Simulation summary

In experiments on NdScO3 (Pnma), the band gap is 5.52 eV (film, ellipsometry).
Q: What does r2SCAN give for NdScO3 (Pnma) (remark: 4f levels left out)?
A: The calculated band gap is 4.9 eV.

Task: estimate the HSE06 with spin-orbit coupling where it matters, at 300 K result for Cu2CdSiSe2S2 (C2, #5).
Answer: density of states effective mass of holes calculated with the HSE06 hybrid functional 0.90 mₑ

Q: What does HSE06 give for In3TaO7 (P-1, #2)?
A: The calculated direct band gap is 3.23 eV, the ρ_calc is 7.80 g/cc and the decomposition energy ΔEd (compound minus competing phases) is 106 meV per atom.

Q: What does HSE06 give for Ag2InGaO4 (P2/m, #10)?
A: The calculated direct band gap is 1.81 eV and the calculated band gap including spin-orbit coupling is 1.70 eV.

Task: estimate the r2SCAN result for RbNa3Li12Ge4O16 (130) (I4/m, #87).
Answer: γ_surf 1.0 J/m2

Q: What does r2SCAN give for Sr2MnHfO6 (I4/m)?
A: The V/N is 12 Å³/atom.

Task: estimate the r²SCAN+rVV10 result for GdZnAl (P6_3/mmc, #194).
Answer: maximum on-site magnetic moment 7.26 μ_B, magnetization 1.42 T, unsigned degree of spin polarisation at EF 2 % and energy change from FM to the most stable non-FM ordering 33 meV per magnetic atom

Q: What does HSEsol give for TlBi3O4Cl2 (P4/mmm, #123)?
A: The formation energy from the elements is -1.2 eV/atom.

Q: What does BEEF-vdW, on RPBE's structures give for Ti5NbRh6 (123) (Immm, #71)?
A: The adsorption energy ΔE_ads of OH calculated with the BEEF-vdW functional is -1.66 eV, the Cl adsorption energy (BEEF-vdW) is -2.24 eV and the ΔΔE_ads(Cl − OH) from DFT with BEEF-vdW is -0.58 eV.

Q: What does r2SCAN give for BiSc6O12 (R-3, #148)?
A: The formation energy from the elements is -3.1 eV/atom.

Q: What does r2SCAN give for Rb3Mo15Se17 (P6_3/m, #176)?
A: The incompressibility is 34 GPa.

Q: What does r2SCAN give for Cu4TiTe4 (101) (I-42m, #121) (remark: may be polar)?
A: The γ_surf is 0.5 J/m2.